When 4H-tin disulfide in P6$_{3}$mc, No. 186 (uniaxial strain ∥ [11-20]: +2%, transverse dimensions constant) is calculated with r2SCAN+D3(BJ), the calculated bandgap energy is 1.43 eV. In the lab, unstrained SnS2 (4-layer polytype, P63mc) shows a band gap of 2.22 eV (optical absorption).